First-principles data

Crystal & Space group & Method & Theoretical smallest valence-to-conduction band separation at the same k-point [eV] & lab value \\
\hline
Na7B3N3Cl7 & No. 25 & r2SCAN meta-GGA & 4.69 & - \\
CsCuZnS2 (cesium copper zinc sulfide) & No. 119 & HSE06 hybrid DFT & 2.69 & - \\
zinc oxide (ZnO) & - & HSE06 hybrid DFT & 2.53 & band gap 3.4 eV \\
PbMg2I6 & P-3m1 & r2SCAN+rVV10 & 1.47 & - \\
Ba2CuO2I & No. 12 & HSE06 hybrid DFT & 3.72 & - \\
phosphorus oxynitride (PON) & No. 119 & r2SCAN meta-GGA & 5.62 & - \\
Tl2Zn3Se4 & P-4m2 & HSE06 hybrid DFT & 1.65 & - \\
Ag2SeO4 & Fd-3m & HSE06 hybrid DFT & 1.99 & - \\
PbSnO4 (lead tin oxide) & No. 13 & HSE06 hybrid DFT & 1.48 & - \\
zinc-blende beryllium polonide & No. 216 & HSE06 hybrid DFT & 2.46 & - \\
indium antimonate (InSbO4) & No. 113 & HSE06 hybrid DFT & 2.63 & - \\
yttrium oxychloride (YOCl) & No. 166 & HSE06 hybrid DFT & 6.29 & - \\